DFT results

formula, space group, case, theory, remark, result, observed
tetragonal Ru3 Zr5, "P4/mmm, tetragonal", "under uniaxial strain of -2.25% in the [110] direction, other dimensions fixed", WC, -, electronic DOS in a window of about ±0.2 eV centered on the Fermi energy 0.705 states/eV per atom, -
tetragonal aluminium thiophosphate, "I-4, tetragonal", biaxially strained by -3% in the (001) plane, r2SCAN+D4, -, energy difference ΔE with respect to the unstrained lattice 3.164 meV atom⁻¹; direction-averaged in-plane stress σip (positive for tension) -0.746 GPa, -
tetragonal Br3 Cl1 F4 Rb2 Sc2, "I4mm, tetragonal", -, hybrid DFT (HSE06), -, computed Eg (direct) 5.196 eV, -
Rb2NaZnF6, I4/mmm, on the lattice of K2NaZnF6, DFT (PBEsol), -, ⟨dNN⟩ 2.160 Å; avg. NN distance at the Rb site (12 neighbors) 2.935 Å, -
cubic platinum, "Fm-3m, cubic", uniaxial strain ∥ [001]: +1%, WC, -, cell volume per atom 15 Å³/atom, unstrained Pt (Fm-3m): volume 15.08 Å³/atom (diffraction)
tetragonal Bi1 Mn2, "P4/nmm, tetragonal", -, DFT (PBEsol), not the ground state; doubtful: two programs disagree under PBEsol, electronic DOS in a window of about ±0.2 eV centered on the Fermi energy 1.144 states/eV per atom; spin polarisation of the electronic states near the Fermi level 8.17 %, -
hexagonal Al3 Cu2 Rh1 Zr3, "P-62m, hexagonal", -, DFT-LDA, -, formation enthalpy -0.6 eV atom⁻¹, -
tetragonal Co1 V4 Zn1, "P4/mmm, tetragonal", -, DFT (r2SCAN), -, lowest optical phonon frequency at Γ (imaginary shown as negative) 80.41 cm^-1, -
trigonal Ge1 Si2, "P-3m1, trigonal", biaxially strained by -3% in the (0001) plane, Tersoff (force field), -, cell volume per atom 20 Å³/atom, -
tetragonal In3 P2 Sb1, "P-4m2, tetragonal", -, DFT (PBEsol), without LO-TO splitting, maximum zone-center phonon frequency (no LO-TO splitting) 305 cm^-1, "In3 P2 Sb1 (alloy, F-43m): highest zone-centre phonon 295 cm⁻¹ (film, room-temperature Raman scattering)"
CaLa2Ga3, P4/mmm, -1.2% uniaxial strain along [001], DFT (PBEsol), -, cell volume per atom 25 Å³/atom, -
Ga4PSb3, Cm, "-2.4% biaxial strain in the (001) plane, other dimensions held", CHGNet 0.3.0 (machine-learned potential), without LO-TO splitting, maximum zone-center phonon frequency (no LO-TO splitting) 283 cm^-1, -